Computed values

| crystal | space group | system | method | result | measured |
|---|---|---|---|---|---|
| CdS | No. 136 | - | r²SCAN | volume 26.7 A^3/atom | CdS (F-43m): volume = 24.81 Å³/atom (diffraction) |
| Fr5AuBr4(100) slab | No. 139 | 5.2 Å thick | HSE | electron affinity χ 1.37 eV | - |